Computed values

RbBiO3 (space group Pn-3) was studied in DFT-r2SCAN, where its bulk modulus B_0 equals 66 GPa.

Within DFT-r2SCAN, NaSrAu2Sb2 (space group P-3m1, #164) is found to have a bulk modulus B_0 of 38 GPa.

Within r2SCAN+rVV10, LiGaGeSi4As2 (space group P3m1) is found to have a bulk modulus B_0 of 52 GPa.

ScHfN2 (space group I41/amd, #141) was studied in DFT-r2SCAN, where its bulk modulus B_0 equals 251 GPa.

Within DFT-r2SCAN, Si2O3 (space group R-3c) is found to have a bulk modulus B_0 of 39 GPa.

Within DFT-r2SCAN, Sc2InAl5 (space group P4/mmm) is found to have a bulk modulus B_0 of 89 GPa.

Zr3TeSe2 (space group P-6m2, #187) was studied in DFT-r2SCAN, where its bulk modulus B_0 equals 116 GPa.

Within r2SCAN+rVV10, AgTe2 (space group Pa-3) is found to have a bulk modulus B_0 of 50 GPa.

Within r2SCAN+U, Fe5Ti2WO12 (space group P1, #1) is found to have a bulk modulus B_0 of 172 GPa.

Within DFT-r2SCAN, Ga11SiO18 (space group Cm) is found to have a bulk modulus B_0 of 172 GPa.

Cu3ScGa2O6 (space group P63/mcm, #193) was studied in r2SCAN+U, where its bulk modulus B_0 equals 161 GPa.

ThBeSi (space group P63/mmc, #194) was studied in DFT-r2SCAN, where its bulk modulus B_0 equals 116 GPa.

In the lab, SnGe3Te4 (alloy, R3m) shows a bulk modulus of 34 GPa (resonant ultrasound spectroscopy at room temperature). SnGe3Te4 (space group R3m, #160) was studied in r2SCAN+rVV10, where its bulk modulus B_0 equals 34 GPa.

RaTiS3 (space group P63/mmc) was studied in r2SCAN+rVV10, where its bulk modulus B_0 equals 51 GPa.

Within DFT-r2SCAN, CaPtBi (space group F-43m, #216) is found to have a bulk modulus B_0 of 72 GPa.

SrZnSbI (space group P-3m1, #164) was studied in DFT-r2SCAN, where its bulk modulus B_0 equals 17 GPa.